First-principles data

compound  space group  case  theory  remark  calculated lowest direct band-gap energy E$_{dir}$ [eV]  experiment
TaCuRb$_{2}$Se$_{4}$(010)  Fddd  10.4 Å film  HISS  -  2.598  -
TlMgO$_{6}$I  P312  -  LDA  -  0.466  -
ScBi2AlO6  P21/c  -  HISS  -  4.368  -
KBiSTe  R3m  -  HSE06  -  2.060  -
HgRbSbSe$_{3}$(001)  P2$_{1}$/c  8.4 Å film  HISS  -  2.710  -
Sr2Sc2O5  C2/m  (010) surface, 8.2 Å film  HSE06  -  4.251  -
AuK$_{2}$Cs$_{3}$As$_{2}$  -  (11$\bar{2}$0) thin film, about 9 Å thick (on the ordered crystal's own axes), with Cu for the outermost Au  HISS+SOC  -  0.702  -
RhAsS  Pmn2$_{1}$  -  HSE06  -  1.789  -
hexagonal yttrium oxide(10$\bar{1}$1)  P$\bar{3}$m1  16.6 Å film  PBEsol  -  0.632  bulk Y2O3 (Ia-3): band gap 5.6 eV (approximate)
SnGeTe2  Pmc21  sheet, 2 layers  HSE06  doubtful: the cells may differ in a second way, such as a distortion that only some of them made, so their differences needn't come from the stated change  0.851  -
Sn$_{3}$S$_{4}$Se$_{2}$  R3  2D sheet, 2 layers  rVV10  -  1.004  -
Pb$_{2}$Tl$_{2}$Se$_{3}$(110)  C2/m  8.2 Å film  HISS  -  2.207  -
AlInO$_{3}$  Pnma  -  HISS+SOC  -  5.251  -
RhZrAs(110)  F$\bar{4}$3m  10.7 Å film  HSE06  -  0.467  -
HfZnN$_{2}$  P3m1  -  PBEsol  -  2.474  -
thallium(III) selenide  C2/c  -  HSE06  -  1.384  -
Al$_{2}$Cs$_{2}$P$_{2}$S(010)  C2/m  5.9 Å film  HSE06  -  2.104  -
Tl$_{2}$BeSiTe$_{4}$  -  (100) thin film, about 8 Å thick (on the ordered crystal's own axes), with S for the outermost Te  HISS  -  1.550  -
BiLi$_{2}$RbCl$_{6}$(11$\bar{2}$0)  R$\bar{3}$  6.6 Å film  HSE06  doubtful: the cells may differ in a second way, such as a distortion that only some of them made, so their differences needn't come from the stated change  4.728  -
GeBi2Se4  R3m  sheet, 1 layer  TASK  -  0.883  -
ZnWO4  P21/c  (001) surface, 5.1 Å film  HISS  -  5.083  -
ordered Cd$_{0.2}$Zn$_{0.8}$S(100)  Imm2  5.8 Å film  HSE06  -  3.316  Cd0.2Zn0.8S (alloy, F-43m): band gap 3.25 eV (film, 190 nm, optical absorption)
double perovskite PtZnLa$_{2}$O$_{6}$(010)  -  8.6 Å film  HISS  -  2.490  -
InSnAuSe$_{3}$(110)  Cmcm  11.5 Å film  LDA  -  0.659  -